Computed values

* monoclinic LaTl5Te4 [C2/m]: HSE12 calculated minimum direct band gap 1.903 eV
* tetragonal MgGa2Te4(101) slab [I-42m], 5.4 Å thick: HISS calculated minimum direct band gap 2.253 eV
* monoclinic InGa5Se2S4 [Cm]: LAK calculated minimum direct band gap 2.063 eV
* mixed-valence perovskite CsAuBr3(100) slab, 15.3 Å thick: WC calculated minimum direct band gap 1.016 eV [lab value: bulk CsAuBr3 (I4/mmm): band gap 1.6 eV (optical measurement)]
* cubic Fr3IrF6(110) slab [Fm-3m], 10.2 Å thick: r²SCAN calculated minimum direct band gap 2.109 eV
* orthorhombic LaCoO3 (lanthanum cobalt oxide) [Pnma], (100)-oriented surface, 5.3 Å thick: HSE calculated minimum direct band gap 2.716 eV [lab value: bulk LaCoO3 (perovskite, R-3c): band gap 0.8 eV (approximate value)]
* trigonal Ca2H3Br(10-10) slab [P-3m1], 10.0 Å thick: r²SCAN calculated minimum direct band gap 2.429 eV
* orthorhombic BaHOBr(010) slab [Pnma], 4.3 Å thick: LDA calculated minimum direct band gap 4.130 eV
* InGa2P3 [C2/m]: HSE calculated minimum direct band gap 1.521 eV
* B4 magnesium sulphide(11-20) slab, 6.0 Å thick: HSE calculated minimum direct band gap 4.284 eV
* rhombohedral Cd5SSe3Te(11-20) slab [R3m], 8.6 Å thick: PBEsol+D3 calculated minimum direct band gap 1.490 eV
* TlAsTe2 [R3m], (11-20) surface, 10.4 Å film: HSE calculated minimum direct band gap 1.407 eV
* trigonal ZnB2C8N8 (zinc tetracyanoborate) [P-3m1]: r2SCAN+D3(BJ) calculated minimum direct band gap 5.870 eV
* Y2Zr2O7 [C2/m]: HSE12 calculated minimum direct band gap 6.535 eV
* monoclinic Ti3Te4(110) slab [C2/m], 7.1 Å thick: HSE calculated minimum direct band gap 0.318 eV
* monoclinic CdHgZn2Te4 [Cm]: HSE calculated minimum direct band gap 1.230 eV